| Crystal | Symmetry | System | Functional | Remark | Highest-frequency Γ mode without LO–TO splitting [cm⁻¹] | experiment |
|---|---|---|---|---|---|---|
| MgC₂ (magnesium carbide) | P4₂/mnm | (110) in-plane biaxial strain of -0.8% | PBEsol | without LO-TO splitting | 1963 | - |
| ordered Hg₀.₅Zn₀.₅S₀.₈₇₅Se₀.₁₂₅ | P3m1 | - | PBEsol | without LO-TO splitting | 330 | - |
| β-AgMgSb | - | - | PET-MAD-S 1.6 (machine-learned potential) | without LO-TO splitting | 209 | - |
| S | P3₂21 | under uniaxial strain of +1.5% in the [0001] direction, other dimensions fixed | HSE06+D3 | without LO-TO splitting | 521 | unstrained S (Fddd): highest zone-centre phonon 477 cm⁻¹ (the highest of the modes with A_g symmetry, below 20 K, by vibrational spectroscopy) |